DFT results

| Formula | Symmetry | Case | Theory | Remark | Calculated smallest direct gap [eV] | measured |
|---|---|---|---|---|---|---|
| Ga₂Al₂PAs₃ | Cm | -1% uniaxial strain parallel to [100] | PBE+D4 | - | 1.000 | - |
| Sn3SiC4 | P-43m | +1% biaxial strain in the (001) plane | RPBE | - | 1.620 | - |
| Pb₃SnTi₂O₉ | Cm | -0.5% uniaxial strain parallel to [010] | LDA | doubtful: the cell may not be fully relaxed | 2.579 | - |
| InB₅N₆ | R32 | - | HSE06@PBE | - | 4.593 | - |
| SnPtS₂Se₂ | Pm | - | r2SCAN+rVV10 | - | 0.745 | - |
| ordered AlP₀.₅As₀.₅ | P3m1 | +3.6% [11̄00]/[0001] shear strain | GW (G0W0@LDA) | - | 2.410 | - |
| LaSb₅O₁₂ | R3̄m | under biaxial strain of +2.4% in the (0001) plane, other dimensions fixed | revPBE | - | 2.285 | - |
| ScGaAlN₃ | I4mm | (001) biaxial strain, ε = -2% | MS2 | - | 1.179 | - |
| Mg₄Hf₂SiGeN₈ | P1 | - | HSE06@PBE | - | 4.191 | - |
| Ba₂Bi₂Se₅ | P3̄m1 | - | LDA (VWN) | - | 0.412 | - |
| SnGe₃Si₂N₈ | Imm2 | (001) biaxial strain, ε = +2% | HSE06@PBE | - | 3.187 | - |
| 2H-WSe2 | P63/mmc | -1.2% uniaxial strain along [0001] | B3LYP | - | 2.555 | unstrained WSe2 (2H, P63/mmc): smallest direct gap = 1.73 eV |
| HgZnS2 | R3m | - | PBEsol | - | 0.354 | - |
| wurtzite magnesium telluride | - | wurtzite starting geometry | GW (G0W0@PBE) | - | 3.526 | band gap = 3.49 eV (β, wurtzite, direct) |
| Na₂MgGeO₄ | Pmm2 | - | r2SCAN0 | - | 2.883 | - |
| cubic tungstic oxide | - | +2.4% uniaxial strain parallel to [111] | r2SCAN | - | 1.931 | unstrained WO3 (P21/c): smallest direct gap = 3.5 eV (direct optical gap, photoelectrochemical) |
| SrLa₂SnO₆ | P2₁/c | - | SCAN | - | 2.299 | - |
| ordered In₀.₅Ga₀.₅N | P3m1 | under biaxial strain of +2% in the (101̄0) plane, other dimensions fixed | LDA | - | 0.209 | In0.5Ga0.5N (alloy, wurtzite, P63mc): band gap = 1.75 eV (film, 295 K, optical absorption) |
| silicon(IV) oxide | Fddd | (001) biaxial strain, ε = -0.5% | BLYP | - | 5.528 | unstrained SiO2 (P42/mnm): optical gap = 8.75 eV (single crystal, 290 K, optical absorption threshold) |
| boron nitride | P6₃/mmc | - | GW (G0W0@PBE) | - | 5.296 | BN (hexagonal (h-BN), P63/mmc): smallest direct gap = 6.45 eV (film, doped, 300 K, photocurrent excitation spectroscopy) |
| orthorhombic-I HfO2 | Pbca | +0.8% biaxial strain in the (100) plane | HSE06@PBE | - | 5.843 | unstrained HfO2 (phase not stated): smallest direct gap = 5.9 eV |
| Rb₃TaO₈ | I4̄2m | constrained to the K₃TaO₈ lattice | HSE06@PBE | - | 5.959 | - |
| La₅YO₉ | R3 | (0001) biaxial strain, ε = +1.2% | HSE06@PBE | - | 5.711 | - |
| nantokite (copper monochloride) | - | [001] axis strained by +2%, remaining dimensions unchanged | GW (G0W0@PBE) | - | 1.640 | unstrained CuCl (F-43m): band gap = 3.4 eV (4 K) |
| CuAlSiSe₄ | I4̄ | - | LDA | - | 1.834 | - |
| beta-quartz germanium oxide | - | under 6 GPa | HSE06@PBE | - | 5.364 | GeO2 (rutile, P42/mnm) at ambient pressure: band gap = 4.6 eV |
| Li₂PdSe₂ | Immm | - | r2SCAN0 | - | 2.887 | - |
| Cd5ZnS5Se | P2 | +1.5% uniaxial strain along [001] | HSE06@PBE | - | 1.921 | - |
| ordered Ga₀.₅Al₀.₅As | Pmc2₁ | - | r2SCAN | - | 1.476 | - |
| Cd3AlGaSnO8 | Cm | - | SCAN | - | 1.045 | - |
| In₃GaTeSe₃ | Pm | (001) biaxial strain, ε = -1.5% | PBE0@PBE | - | 1.852 | - |
| indium(II) selenide | Pnnm | - | HSE06+D3(BJ) | - | 1.719 | InSe (rhombohedral, R3m): smallest direct gap = 1.35 eV |